First-principles data

At the r2SCAN+U level, Sr2MnSn2O8 [C2/m] shows a bulk modulus B of 116 GPa.
According to r2SCAN+U, Na3Fe(CO3)(PO4) [P21/m] has a bulk modulus B of 72 GPa.
According to r²SCAN, ScB3O6 [Ibam] has a bulk modulus B of 166 GPa.
At the r²SCAN level, ScTaN2 [P63/mmc] shows a bulk modulus B of 293 GPa.
At the r²SCAN level, Nb3SiC [Cmcm] shows a bulk modulus B of 231 GPa.
According to r²SCAN, BaSbO2I [Cmcm] has a bulk modulus B of 39 GPa.
According to r²SCAN, VNi [P4/mmm] has a bulk modulus B of 225 GPa.
At the r²SCAN level, MnTi2S6 [P-3m1] shows a bulk modulus B of 30 GPa.
According to r2SCAN+rVV10, LiCuIn2S4 [I-4] has a bulk modulus B of 58 GPa.
Measurements on Be3Al2Si6O18 (P6/mcc) find a bulk modulus of 181 GPa (beryl, 298 K, adiabatic, isotropic average). According to r²SCAN, Be3Al2Si6O18 [P6/mcc] has a bulk modulus B of 186 GPa.
At the r²SCAN level, GaAlSb2 [P-4m2] shows a bulk modulus B of 55 GPa.
In experiments on MgSiN2 (Pna21), the bulk modulus is 184 GPa (powder). At the r²SCAN level, chalcopyrite MgSiN2 [I-42d] shows a bulk modulus B of 188 GPa.
At the r2SCAN+U level, Ba2MnB6O12 [R-3] shows a bulk modulus B of 66 GPa.
At the r2SCAN+U level, ZrTi2O6 [P1] shows a bulk modulus B of 180 GPa.
According to r²SCAN, Bi2Mg4O9 [P-3c1] has a bulk modulus B of 141 GPa.
At the r²SCAN level, NaBC [P63/mmc] shows a bulk modulus B of 144 GPa.